Computed values

NaAl(CO3)(OH)2 (space group Imma) by r2SCAN -> volume 9.7 Å^3/atom; vs experimental value: volume = 9.84 Å³/atom (diffraction)
Sc5As4Te (space group Immm) by r2SCAN -> volume 21.5 Å^3/atom
Al2Ti7O15 (space group C2/m) by r2SCAN -> volume 10.4 Å^3/atom; vs experimental value: volume = 10.13 Å³/atom (diffraction)
ZnV7O16 (space group P-4) by r²SCAN+U -> volume 13.6 Å^3/atom
AcNi2As2 (space group I4/mmm) by r2SCAN -> volume 18.1 Å^3/atom
Cs(H2S)(SeH) (space group P21/m) by HSE06 -> volume 26.1 Å^3/atom
Rh2TiSn (space group Pmma) by r2SCAN -> volume 16.0 Å^3/atom
CsSc12Ga6Te12 (space group P-62m) by r²SCAN+rVV10 -> volume 28.4 Å^3/atom
LuNpO4 (space group R-3m) by r2SCAN -> volume 12.4 Å^3/atom
CuBe3AlO5 (space group R3m) by r2SCAN -> volume 8.0 Å^3/atom
Er2OS2 (space group Pnma) by r2SCAN -> volume 18.8 Å^3/atom
Ca2LaBi2OSe5 (space group P3m1) by r²SCAN+rVV10 -> volume 26.2 Å^3/atom
Y2Se3 (space group Fddd) by r2SCAN -> volume 29.1 Å^3/atom
PrVO4 (space group I41/amd) by r2SCAN -> volume 14.8 Å^3/atom
Hf9Ti3Os8Pd8 (space group C2/m) by r2SCAN -> volume 16.4 Å^3/atom
SnGe8S12 (space group P312) by r2SCAN -> volume 27.0 Å^3/atom